Calculated properties

GGA-PBE predicts that tetragonal ordered RbBr0.5I0.5 [P4/mmm] has a computed smallest direct gap of 3.417 eV.
HSE06@PBE predicts that orthorhombic TlKH2O2 [Amm2] (at 6 GPa) has a computed smallest direct gap of 2.912 eV.
HSE gives rutile GeO2 [P42/mnm] a computed smallest direct gap of 3.112 eV. In the lab, it shows a band gap of 4.68 eV (rutile, 10 K, optical absorption).
HSE06@PBE gives ZrGeO4 [I-4m2] (+3% biaxial strain in the (110) plane, other dimensions held) a computed smallest direct gap of 4.396 eV.
PBEsol+D3(BJ) predicts that InGaSeS [P3m1] has a computed smallest direct gap of 0.486 eV.
GGA-PBEsol predicts that cubic ScN [F-43m] (on the lattice of InN) has a computed smallest direct gap of 2.354 eV. In experiments on unstrained ScN (rock-salt, Fm-3m), the smallest direct gap is 2.1 eV.
HSE predicts that TaVMoO8 [Cm] (+2% uniaxial strain along [001]) has a computed smallest direct gap of 2.779 eV.
HSE06@PBE gives orthorhombic HfAl2SrO6 [Imm2] a computed smallest direct gap of 5.946 eV.
PW91 predicts that a nanosheet of NiO2 (+1.5% biaxial strain in its plane) has a computed smallest direct gap of 1.472 eV.
HSE predicts that cubic CeBaNaAsO6 [F-43m] (-1.5% biaxial strain in the (001) plane) has a computed smallest direct gap of 3.828 eV.
GGA-PBE predicts that α-AlH3 (-1% uniaxial strain along [0001]) has a computed smallest direct gap of 2.363 eV. Experiment gives unstrained AlH3 (R-3c) an optical gap of 3.72 eV (powder, UV-vis diffuse reflectance absorption edge).
PBE0 predicts that 2H-InCuO2 [P63/mmc] (-1.2% biaxial strain in the (0001) plane) has a computed smallest direct gap of 3.459 eV.
PW91 gives trigonal ZnCdSSe [P3m1] (at 2 GPa) a computed smallest direct gap of 0.725 eV. Experiment gives Cd0.5Zn0.5S0.5Se0.5 (wurtzite, P63mc) a band gap of 2.43 eV (film, 300 K, optical transmission).
PBE0 predicts that cubic ordered Sc0.25Al0.75N [Pm-3m] has a computed smallest direct gap of 4.165 eV.
DFT-LDA predicts that tetragonal Al2GaInN4 [P-42m] (-0.8% uniaxial strain along [001]) has a computed smallest direct gap of 2.004 eV.
HSE06@PBE gives hexagonal AlB5N6 [P-62m] (-4.5% uniaxial strain along [1-100], other dimensions held) a computed smallest direct gap of 5.343 eV.
GW (G₀W₀@PBEsol) gives B3 ZrC a computed smallest direct gap of 0.538 eV.
HSE06@PBE predicts that NaLaZr2O6 [P4/mmm] (at 2 GPa) has a computed smallest direct gap of 5.252 eV.
HSE predicts that monoclinic ordered Sn0.5Ge0.3Si0.2 [Cm] has a computed smallest direct gap of 0.156 eV.
PBE+D3(BJ) predicts that trigonal ZrHf3S3Se5 [P3m1] (remark: doubtful: the gap is so narrow that the bands may be crossed or inverted) has a computed smallest direct gap of 1.085 eV.
GW (G₀W₀@PBE) predicts that monoclinic PtZrS4 [P2/m] (+3% uniaxial strain along [001], other dimensions held) has a computed smallest direct gap of 1.423 eV.
LAK gives K4AgAuBi2 [C2/m] (+1% biaxial strain in the (100) plane) a computed smallest direct gap of 1.258 eV.
LAK predicts that trigonal Mg2SrSb2 [P-3m1] has a computed smallest direct gap of 2.111 eV.
HSE predicts that orthorhombic AlGaSc2N4 [Pmm2] has a computed smallest direct gap of 2.980 eV.
GW (G₀W₀@PBE) gives tetragonal SnMgN2 [I-42d] a computed smallest direct gap of 1.884 eV. When SnMgN2 (alloy, Fm-3m) is measured, the band gap is 2.3 eV.
HSE gives Ag3PS4 [Pmn21] a computed smallest direct gap of 2.273 eV. As measured, it has an optical gap of 2.43 eV (at room temperature, by diffuse reflectance).
HSE gives a sheet of InS a computed smallest direct gap of 3.232 eV.
PBE+D3(BJ) predicts that hexagonal ordered W0.5Mo0.5S2 [P-6m2] (at 1.5 GPa) has a computed smallest direct gap of 1.566 eV. Measurements on W0.5Mo0.5S2 (alloy, P63/mmc) at ambient pressure find a smallest direct gap of 1.85 eV (photoluminescence).
GW (G₀W₀@PBEsol) predicts that rhombohedral ordered Al0.5In0.5N [R-3m] (+2.25% uniaxial strain along [0001], other dimensions held) has a computed smallest direct gap of 3.187 eV. As measured, Al0.5In0.5N (alloy, wurtzite, P63mc) has an optical gap of 2.56 eV (film, sputtered on sapphire, degenerate n-type 10^20-10^21 cm-3, Burstein-Moss shifted).
GGA-PBE gives tetragonal In2Te5 [I4/m] (+1.5% uniaxial strain along [001]) a computed smallest direct gap of 0.860 eV.
PBE0@PBE gives cubic Hf2SrPbO6 [Fm-3m] a computed smallest direct gap of 5.411 eV.
WC gives TaVO5 [Pmn21] a computed smallest direct gap of 1.761 eV.